DFT results

rhombohedral CsGeI<sub>3</sub>
functional: MS2
volume: 43 Å³ per atom
expt.: volume 42.79 Å³/atom (293 K, diffraction)

Ni2SiO4 (Fd-3m)
functional: r2SCAN+D3
elastic constant C33: 387 GPa
elastic constant C44: 104 GPa
elastic constant C66: 104 GPa
expt.: C44 106 GPa (spinel, single crystal, 298 K)

Ta<sub>4</sub>AlC<sub>3</sub> MAX phase
functional: r2SCAN+D4
isotropic shear modulus: 160 GPa
isotropic Young's modulus: 398 GPa
isotropic Poisson's ratio: 0.239
elastic constant C11: 492 GPa
elastic constant C12: 138 GPa
elastic constant C13: 145 GPa
expt.: shear modulus 132 GPa (β, 413 MAX phase), Young's modulus 324 GPa, Poisson's ratio 0.23 (β)

BaMnF<sub>4</sub> (#36)
functional: r2SCAN0
computed band gap: 6.5 eV

ZrGeTe4 (Cmc21)
functional: vdW-DF-cx
volume: 29 Å³ per atom
expt.: volume 29.04 Å³/atom (150 K, diffraction)

cubic Nb<sub>3</sub>Sn
functional: BEEF-vdW
net magnetic moment: 0.0 μB per atom

cubic Mg<sub>2</sub>Ge
functional: BEEF-vdW
longitudinal speed of sound: 5.95 km/s
transverse speed of sound: 3.77 km/s
Debye temperature: 439 K
expt.: Debye temperature 492 K (single crystal, from elastic constants)

B2 ErAu
functional: BEEF-vdW
lattice constant a: 3.587 Å
expt.: a = 3.527 Å (diffraction)

FeGe(OH)6 (P1)
functional: r2SCAN+U
remark: in the model cell's axes, which needn't be the real crystal's
elastic constant C11: 164 GPa
elastic constant C12: 37.3 GPa
elastic constant C13: 40.2 GPa
elastic constant C33: 180 GPa
elastic constant C44: 38.6 GPa
elastic constant C66: 42.2 GPa

perovskite KCuF3 (I4/mcm)
functional: r2SCAN+D4
lattice constant a: 5.807 Å
lattice constant c: 7.803 Å
expt.: a = 5.855, c = 7.852 Å (tetragonal distorted perovskite, X-ray diffraction)

rutile NiF<sub>2</sub>
functional: r2SCAN
elastic constant C44: 44.3 GPa
elastic constant C66: 106 GPa
expt.: C44 46.5 GPa (300 K, ultrasonic pulse superposition), C66 99.4 GPa (300 K, ultrasonic pulse superposition)

CsCl-type TlCl
functional: PET-MAD, harmonic, on a structure that the potential relaxed and DFT didn't
TO phonon at Γ: 49.1 cm⁻¹
expt.: zone-centre TO phonon 7.5 meV (CsCl type, 4 K)

α-VIr
functional: HSEsol
spin moment of V: 0.71 μB

γ-CuBr (F-43m)
functional: r2SCAN+D3
remark: without LO-TO splitting
highest zone-center phonon frequency: 141 cm⁻¹
expt.: highest zone-centre phonon 135 cm⁻¹ (77 K, inelastic neutron scattering)

Na5Al3F14 (P4/mnc)
functional: r2SCANh
formation energy: -3.6 eV per atom
expt.: formation enthalpy -7581.4 kJ/mol (chiolite, single crystal, 298.15 K, solid-electrolyte emf)

Pd<sub>2</sub>Al (#62)
functional: PBE
volume: 15 Å³ per atom

Li<sub>2</sub>ZnGe (#216), r2SCAN-optimized structure
functional: LAK
computed band gap: 0.2 eV

Co<sub>3</sub>Al<sub>2</sub>Si<sub>3</sub>O<sub>12</sub> (#230)
functional: r2SCANh
elastic constant C33: 326 GPa
elastic constant C44: 95.0 GPa
elastic constant C66: 95.0 GPa

Na2Ga2GeS6 (Fdd2)
functional: r2SCAN+D4
computed band gap: 3.3 eV
expt.: band gap 3.29 eV (orthorhombic)

C15 ZrMo2 (Fd-3m)
functional: vdW-DF3-opt2
isotropic shear modulus: 57.9 GPa
isotropic Young's modulus: 158 GPa
isotropic Poisson's ratio: 0.367
elastic constant C11: 264 GPa
elastic constant C12: 166 GPa
elastic constant C13: 166 GPa
expt.: shear modulus 66.1 GPa (longitudinal and transverse sound velocities)

B2 TiNi
functional: optB86b-vdW
bulk modulus: 171 GPa
expt.: bulk modulus 140 GPa (B2)

RuO<sub>2</sub> (#205)
functional: SCAN
volume: 10 Å³ per atom
expt.: RuO2 (P42/mnm): volume 10.46 Å³/atom (diffraction)

Cr<sub>3</sub>B<sub>4</sub> (#71)
functional: PBE0
formation energy: -0.2 eV per atom
expt.: formation enthalpy -281.2 kJ/mol (orthorhombic, 298 K)

β-PbO<sub>2</sub> (#136)
functional: B3LYP
computed band gap: 0.3 eV
expt.: optical gap 1.7 eV (β)